Cd₂PtO₄ [Pbam, #55] (at the lattice parameters of Ca₂PtO₄) was studied in DFT-HSE06, where its mean distance to the nearest neighbour equals 2.103 Å and its mean distance from the Cd site to its 7 nearest neighbours equals 2.427 Å.

Sc₃Pd₂Ni [P4/mmm, #123] was studied in DFT-r2SCAN, where its resistivity times mean free path, ρλ (along c) equals 9.003 10⁻¹⁶ Ω m².

Pb₃Zn₂S₅ [R3m, #160] was studied in MS-PBEl, where its mean electron effective mass equals 0.45 electron masses.

Pb2AlTaO6 [Fm-3m] was studied in GAM, where its formation energy equals -1.81 eV per atom.

SrCaPt2Ga [C2] was studied in WC (remark: doubtful: it includes the strain energy of another functional's geometry), where its energy of mixing from Ca2Pt2Ga and Sr2Pt2Ga in the Immm structure equals 8.287 meV/atom.

In the lab, BeS (F-43m) shows a band gap of 5.5 eV. Within PBEsol+D3(BJ), beryllium sulphide (BeS) [P4₂/mnm, #136] is found to have a theoretical band gap of 3.14 eV.

Within DFT-PBEsol, TiNi2As2 [P-3m1] is found to have a bulk modulus of 140 GPa.

ZnAl2ZrN4 [Pm] was studied in DFT-r2SCAN (remark: doubtful), where its hole mass (harmonic mean over directions) equals 3.309 m_e.

MoGe2 [P6222] was studied in DFT-PBEsol, where its lowest optical phonon at the zone centre (negative if imaginary) equals 122.9 cm⁻¹.

Na3Au3H4F2 [Cm] was studied in DFT-r2SCAN (remark: without LO-TO splitting), where its highest zone-center phonon frequency equals 2294 cm⁻¹.

Pb₂HgSn₂S₅ [R3̄m, #166] was studied in DFT-HSE06, where its theoretical smallest direct gap equals 0.709 eV.

AgNi₂VS₄ [P4̄2m, #111] (ε_[110] = -1.2%, uniaxial) was studied in DFT-r2SCAN, where its density of states within about 0.2 eV of the Fermi level equals 0.532 states/eV per atom, its spin polarisation near the Fermi level equals -97.28 %, its largest spin moment on one atom equals 0.753 μB, its energy relative to the unstrained cell equals 0.208 meV/atom and its uniaxial stress, positive in tension equals -0.282 GPa.

Within DFT-HSE06, Ba₂SrMn₂O₈ [R3̄m, #166] (biaxial ε_∥ = +0.75%, (0001) plane) is found to have a lowest optical phonon at the zone centre (negative if imaginary) of -49.71 cm⁻¹.

Within DFT (LDA), C₃ClN [P2₁/m, #11] (remark: doubtful: it includes the strain energy of another functional's geometry) is found to have a formation energy of 0.73 eV per atom.

Within PET-MAD-S 1.6 (machine-learned potential), ZrNb₅ [C2/m, #12] is found to have a bulk modulus of 113 GPa.

AuGeAs₂ [C2/m, #12] (at 5 GPa) was studied in HISS+SOC, where its volume equals 18.8 Å³ per atom.

CuAuZnGeS4 [I-4] was studied in DFT (LDA), where its mean electron effective mass equals 0.07 electron masses.

NaZrAsO₅ [C2/c, #15] was studied in DFT-r2SCAN (remark: without LO-TO splitting), where its highest zone-center phonon frequency equals 920 cm⁻¹.

ordered Sr₀.₇₅Ca₀.₂₅ClBr [Cm, #8] was studied in optB88-vdW, where its formation energy equals -2.63 eV per atom.

Within optB88-vdW, InSn [P4/mmm, #123] (at 3 GPa) is found to have a volume of 27.3 Å³ per atom.

Within vdW-DF3-opt2, Ba₂SH₂ [P3̄m1, #164] (at 8 GPa) is found to have a theoretical band gap of 1.77 eV.

Within DFT-r2SCAN, GaAl3N3Bi [P3m1] is found to have a density of states within about 0.2 eV of the Fermi level of 0.143 states/eV per atom.

Experimentally, AuSn2 (Pbca) has a volume of 23.72 Å³/atom (diffraction). Within OFR2, AuSn₂ [Fm3̄m, #225] is found to have a volume of 24.8 Å³ per atom.

Within DFT-r2SCAN, TiSi₃C₄ [P3m1, #156] (ε_[0001] = +2.4%, uniaxial) is found to have a mean transverse strain of -0.312 %.